Calculated properties

* Ni₂Co₂CeSi [No. 65]: r2SCAN meta-GGA formation energy -0.40 eV per atom
* BaLa2PdO5 [P4/mbm]: HSE06 hybrid DFT calculated least direct gap 4.33 eV
* ScNiRb₂F₆ [No. 139]: r2SCAN+U (remark: the magnetic order is undecided) magnetic moment 0.00 μB per atom
* FeZnO₃ [No. 146]: r2SCAN+U volume 10.0 Å³ per atom
* ZrMgLa₂O₆ [No. 225]: G₀W₀@r2SCAN (with r2SCAN's spin-orbit coupling added) calculated least direct gap by G0W0 with spin-orbit coupling 4.45 eV, calculated excess of the least direct gap over the band gap by G0W0 with spin-orbit coupling 0.00 eV
* Ir₂ULa [No. 166]: DFT (PBE) density 13.42 g/cm³, energy above competing phases 33 meV/atom, cohesive energy 6.87 eV/atom, states at Fermi level 2.10 per eV per atom
* Tc₃Cr₃La₅O₁₈ [No. 8]: r2SCAN meta-GGA density 6.63 g/cm³, energy above competing phases 22 meV/atom, cohesive energy 6.26 eV/atom
* KLiMn2O5 [P1]: r2SCAN+U (remark: the magnetic order is undecided) magnetic moment 0.67 μB per atom
* TiAg₃KS₄ [No. 215]: r2SCAN+rVV10 density 3.90 g/cm³, energy above competing phases 9 meV/atom, cohesive energy 3.92 eV/atom
* sodium tetrachloroberyllate [No. 227]: DFT (PBE) density 2.12 g/cm³, energy above competing phases 74 meV/atom, cohesive energy 3.29 eV/atom
* Zn₂SrP₂ [No. 164]: r2SCAN meta-GGA volume 20.5 Å³ per atom
* copper zinc germanium selenide [No. 82]: r2SCAN meta-GGA volume 21.8 Å³ per atom; vs measured: Cu2ZnGeSe4 (I-42m): volume = 21.73 Å³/atom (diffraction)
* LiAlC₂O₆ [No. 148]: HSE06 hybrid DFT magnetic moment 0.00 μB per atom
* CaBi2S4 [R-3m]: HSE06 hybrid DFT calculated least direct gap 1.86 eV
* Co₂GdB₆ [No. 71]: r2SCAN meta-GGA formation energy -0.44 eV per atom
* α-Cu3V2O8 [P-1]: r2SCAN meta-GGA calculated band gap 0.83 eV; vs measured: band gap = 2.18 eV (powder, diffuse reflectance)
* silver tetrabromomercurate [No. 227]: r2SCAN+rVV10 shear modulus 4 GPa, Young's modulus 10 GPa
* TaFe₂Si [No. 225]: r2SCAN meta-GGA largest atomic moment 1.34 μB, magnetisation 0.00 T, size of the spin polarisation at Fermi level 0.0 %, lead of parallel spins over the best other order -93 meV per magnetic atom
* Au₂PbF₈ [No. 87]: HSE06 hybrid DFT magnetic moment 0.00 μB per atom
* BaZnSbAs [P4/nmm]: DFT (PBE) density 5.95 g/cm³, energy above competing phases 9 meV/atom, cohesive energy 2.87 eV/atom, states at Fermi level 0.12 per eV per atom
* CrCs₂I₄ [No. 11]: DFT (PBE) volume 52.1 Å³ per atom
* V₂TbK₂RbO₈ [No. 164]: r2SCAN+rVV10 bulk modulus 54 GPa
* Lu₂NaCsO₄ [No. 166]: HSE06 hybrid DFT magnetic moment 0.00 μB per atom
* FeCrB₂O₆ [No. 14]: r2SCAN+rVV10 largest atomic moment 3.93 μB, magnetisation 0.00 T, lead of parallel spins over the best other order -93 meV per magnetic atom